Simulation summary

[DFT-PBE] Al3N8Sc3Y2 (Cm, monoclinic), (010) in-plane biaxial strain of -0.8%: hole mass (harmonic mean over directions) = 1.436 m_e, energy relative to the unstrained cell = 1.470 meV/atom, mean in-plane stress, positive in tension = -2.524 GPa
[EAM (force field)] AgAl2Cu2 (R3m, rhombohedral) (remark: without LO-TO splitting): highest zone-center phonon frequency = 275 cm-1
[SevenNet-0 (machine-learned potential)] NiPt3Si4 (Pm, monoclinic), +3% biaxial strain parallel to (100), zero out-of-plane strain: energy relative to the unstrained cell = 26.19 meV/atom, mean in-plane stress, positive in tension = 8.905 GPa
[DFT-PBE] AlInN2 (Pmn2_1, orthorhombic), at a pressure of 1.5 GPa (remark: without LO-TO splitting): highest zone-center phonon frequency = 713 cm-1
[GW (G0W0@PBE)] InS (C2/m, monoclinic), (010) in-plane biaxial strain of +3%: calculated band gap = 1.13 eV; vs expt.: unstrained InS (β, orthorhombic, Pnnm): band gap 2.07 eV (indirect)
[PBE+D3(BJ)] Ga3InSe3Te (P3m1, trigonal): volume = 26.9 Å³/atom
[HSE06@PBE] Li2TaNbO6 (R3), +3% biaxial strain in the (0001) plane: calculated smallest direct gap = 5.947 eV
[rVV10] CaGeMoO6 (P312, trigonal): hole mass (harmonic mean over directions) = 2.321 m_e
[B3LYP] MoS3SeSn (P3m1, trigonal): calculated band gap = 0.00 eV
[DFT-PBE] Ta2Nb4C3 (Cm) (remark: doubtful: it includes the strain energy of another functional's geometry): energy relative to the C2/m order with 50% unlike pairs = -0.416 meV/atom
[DFT-PBE] GeNiTi half-Heusler: hole mass (harmonic mean over directions) = 0.878 m_e, shear modulus (Hill average) = 82.66 GPa, Young's modulus (Hill average) = 208.3 GPa, elastic constant C11 = 237.8 GPa, elastic constant C12 = 98.20 GPa
[DFT-PBEsol] Sc (P6/mmm, hexagonal): volume = 23.5 Å³/atom; vs expt.: Sc (P63/mmc): volume 24.97 Å³/atom (diffraction)